First-principles data

1T-TiSe2 ((0001)-plane biaxial strain: -3.6%) was studied in DFT-LDA, where its cell volume per atom equals 19 Å³/atom. Experiment gives unstrained TiSe2 (P-3m1) a volume of 21.60 Å³/atom (diffraction).
Within GGA-PBEsol, ordered HgSe0.25Te0.75 (R3m, No. 160) ((0001)-plane biaxial strain: -3%) is found to have a lattice parameter a of 4.411 angstrom, a lattice parameter c of 45.63 angstrom, a ρ of 8.189 g cm⁻³, an average nearest-neighbor distance of 2.732 angstrom, a minimum distance from Se to its nearest neighbors of 2.636 angstrom and a maximum distance from Se to its first-shell neighbors of 2.686 angstrom.
HfO2 (Pca2_1, No. 29) (under 2.5 GPa pressure) was studied in r²SCAN, where its average electron effective mass equals 1.83 m₀.
Within PET-MAD-S 1.6 (machine-learned potential), Sc2AgCu (P4mm) is found to have an incompressibility of 74 GPa.
Within GLLB-SC, SnSi5C6 (C2) is found to have a directionally averaged hole effective mass (harmonic mean) of 0.581 m₀.
PbSi9 (I-4, No. 82) was studied in GGA-PBE, where its elastic-constant Debye temperature TD equals 463.3 K.
MnFePtAl (F-43m, No. 216) was studied in GGA-PBE, where its magnetic moment per atom equals 1.0 μB/atom.
Er2GdAl2 (Pnnm, No. 58) was studied in PBE+U, where its cell volume per atom equals 26 Å³/atom.
CaPbSn2O6 (P4/mmm) (at 15 GPa) was studied in PET-OMat-S (machine-learned potential), where its cell volume per atom equals 13 Å³/atom.
Within GGA-PBEsol, ordered Li0.8Na0.2F (I4/mmm, No. 139) (+2.25% shear, axes [001] and [100]) is found to have an average electron effective mass of 0.83 m₀.
Fe7Pd (Cmmm) (+1% uniaxial strain along [100]) was studied in CHGNet 0.3.0 (machine-learned potential), where its E(ε) − E(0) equals 0.114 meV atom⁻¹ and its uniaxial normal stress (compression negative) equals 0.270 GPa.
ThCr2Si2-type BaPd2As2 ((001) biaxial strain, ε∥ = +3.6%, ε⊥ = 0) was studied in PET-MAD-S 1.6 (machine-learned potential), where its E(ε) − E(0) equals 25.78 meV atom⁻¹ and its average of the two in-plane principal stresses (tension taken as positive) equals 4.856 GPa.